First-principles data

Heusler Co2NbSn by vdW-DF-cx -> formation energy -0.1 eV/atom
MgAl2O4 in Cmcm by DFT (r2SCAN) -> longest distance from O to its first shell of neighbours 2.016 Å
As2BiH3Sr3Zn3 in R3, at 7.5 GPa by PET-OMat-S (machine-learned potential) -> volume 18 Å³/atom
BaHfO8P2 in C2/m by DFT (r2SCAN) -> lattice constant a 8.547 Å, lattice constant b 5.313 Å, lattice constant c 7.890 Å, density 4.697 g/cm³, mean distance to the nearest neighbour 1.680 Å, β of the conventional cell 93.44 °
thortveitite-type Sc2Ge2O7 in C2/m, +1.5% biaxial strain in the (100) plane by DFT (PBEsol) -> lowest optical phonon at the zone centre (negative if imaginary) -68.23 cm⁻¹, mean electronic relative permittivity 3.886, long-wavelength refractive index (mean over directions) 1.971; vs measured: unstrained Sc2Ge2O7 (C2/m): refractive index 1.847
h-BN in P6_3/mmc, uniaxial strain ∥ [11-20]: -0.5% by r2SCAN+rVV10 -> lowest optical phonon at the zone centre (negative if imaginary) 51.97 cm⁻¹, mean lattice thermal conductivity at 300 K 212.5 W/(m K), lattice thermal conductivity across the c axis at 300 K 315.4 W/(m K), lattice thermal conductivity along the c axis at 300 K 6.682 W/(m K), mean lattice thermal conductivity at 300 K with a single isotope of each element 266.3 W/(m K); vs measured: unstrained BN (P63/mmc): thermal conductivity 420 W/(m K) (in the basal plane, 295 K, time-domain thermoreflectance); unstrained BN (hexagonal, P63/mmc): thermal conductivity 1.7 W/(m K) (polycrystal, along c, 298 K, pyrolytic BN, textured); unstrained BN (α (hexagonal), P63/mmc): thermal conductivity 20 W/(m K) (ceramic)
AlAsIn2Sb2 in P3m1 by r2SCAN+D3(BJ) (remark: doubtful: it includes the strain energy of another functional's geometry) -> formation energy -0.3 eV/atom
CoGe2Ir in Pmn2_1, uniaxial strain ∥ [010]: +1% by DFT (r2SCAN) -> lattice constant a 3.431 Å, lattice constant b 5.449 Å, lattice constant c 6.179 Å, density 11.39 g/cm³, mean distance to the nearest neighbour 2.400 Å, shortest distance from Ir to its first shell of neighbours 2.407 Å
LaGdGa2Al6 in Amm2 by HISS -> calculated band gap 0.0 eV
AuInS2 in R-3m, +2% uniaxial strain along [0001], other dimensions held by hybrid DFT (HSE06) -> calculated band gap 1.6 eV
MgSe2Zr in P6_3/mmc by GW (G0W0@r2SCAN) -> calculated smallest direct gap 1.285 eV
CaCu4Y in F-43m by DFT (PBEsol) -> formation energy -0.1 eV/atom
LiPZn in P6_3mc by DFT (r2SCAN) -> volume 15 Å³/atom; vs measured: LiPZn (F-43m): volume 16.08 Å³/atom (diffraction)
ordered Zr0.5Ti0.5Si in Pmc2_1 by PET-OMat-S (machine-learned potential) -> volume 16 Å³/atom
In3N6Sc2Y in P-3m1 by DFT (r2SCAN) -> lowest optical phonon at the zone centre (negative if imaginary) 71.76 cm⁻¹, mean lattice thermal conductivity at 300 K 8.540 W/(m K), lattice thermal conductivity across the c axis at 300 K 9.357 W/(m K), lattice thermal conductivity along the c axis at 300 K 6.906 W/(m K), mean lattice thermal conductivity at 300 K with a single isotope of each element 8.545 W/(m K)
Ti2Mg in Cmcm, on the lattice of Ti2In by DFT (PBEsol) -> lowest optical phonon at the zone centre (negative if imaginary) 47.10 cm⁻¹